With HSE06, we obtain for TaNb2Mo2Si10 (tantalum niobium molybdenum silicide) (space group Fmmm, no. 69) a computed band gap of 0.0 eV. Calculations on the (001) surface plane of CsVSe2 (cesium vanadium selenide) (space group C2/c, no. 15) (8.0 Å film) with HSE06 yield a computed band gap of 1.7 eV. Calculations on a neutral V_K center in KAlS2 (potassium aluminum sulfide) (space group C2, no. 5) (32-atom cell, from the pure elements) with r²SCAN yield a formation energy of 4.1 eV. Calculations on a Bi_Sb center in Ga4SnSb2Se (space group I-42m, no. 121) (1 in 10) with PBEsol yield a computed energy of the lowest unoccupied state relative to the highest occupied state of 0.000 eV. Calculations on the (010) surface plane of CsLiCd3O4 (cesium lithium cadmium oxide) (space group Cm, no. 8) (3.7 Å film) with HSE06 (remark: doubtful: it includes the strain energy of another functional's geometry) yield a surface energy γ of 0.4 J/m2. Calculations on the (110) surface of K2LaO6At (space group Fm-3m) (9.2 Å film) with TASK yield a conduction band minimum below the vacuum level of 4.7 eV. Calculations on SrLaAgTe3 (strontium lanthanum silver telluride) (space group P21/m, no. 11) with r²SCAN yield a V/N of 34 Å³/atom. With r²SCAN, we obtain for a neutral Ca vacancy in CaLaPdCu (space group F-43m) (32-atom cell) a mean radial shift ⟨Δr⟩ of the defect's first neighbours (negative if inward) of 0.174 Å and a maximum host-atom displacement of 0.176 Å. With r²SCAN, we obtain for V substituting for Ti (next to 5 C and 1 N) in TiHfCN (space group P4mm) (1 in 12) an a of 3.135 Å, a c-axis lattice parameter of 13.41 Å, an average distance from the dopant site to its 6 nearest neighbors of 2.221 Å and a relative change in mean atomic volume of -0.371 %. With r²SCAN, we obtain for the Sr-Cu-Bi compound SrCuBi (space group P-6m2, no. 187) a ΔEf of -0.6 eV atom⁻¹. With LDA, we obtain for the (100) surface plane of LaZnNiGe2 (lanthanum zinc nickel germanide) (space group I-4m2, no. 119) (8.3 Å film) a work function φ of 4.1 eV. With DD-r²SCANH, we obtain for Co substituting for Mg in Mg3N2 (space group Ia-3) (1 in 24) a computed maximum gap around the Fermi energy of 3.157 eV, a computed energy of the lowest unoccupied state relative to the highest occupied state of 3.157 eV, a net spin magnetic moment per cell of 3 Bohr magnetons and a largest local spin magnetic moment μ_spin of 2.603 Bohr magnetons. Measurements on undoped Mg3N2 (Ia-3) find a band gap of 2.8 eV. Calculations on the (100) surface plane of Fe-Rh-Pt compound FeRh2Pt (space group I-4m2, no. 119) (3.8 Å film) with PBEsol+SOC yield a work function φ of 5.1 eV. With r²SCAN+rVV10, we obtain for a Li_Zn center (site 2 of 2) in CdHg4Zn3Te8 (cadmium mercury zinc telluride) (space group Cmm2, no. 35) (1 in 6) a computed maximum gap around the Fermi energy of 0.594 eV and a computed energy of the lowest unoccupied state relative to the highest occupied state of 0.000 eV. With r²SCAN+D3(BJ)-ATM, we obtain for a two-dimensional crystal of TaNbAgS4 (tantalum niobium silver sulfide) (space group P3m1, no. 156) (1 layer) a density of electronic states g(E) within roughly 0.2 eV on either side of the Fermi level of 0.360 states/eV per atom. With r²SCAN+D3(BJ)-ATM, we obtain for a Ga2NP(110) slab (space group Pmc21, no. 26) (6.1 Å film) a conduction band minimum below the vacuum level of 3.6 eV.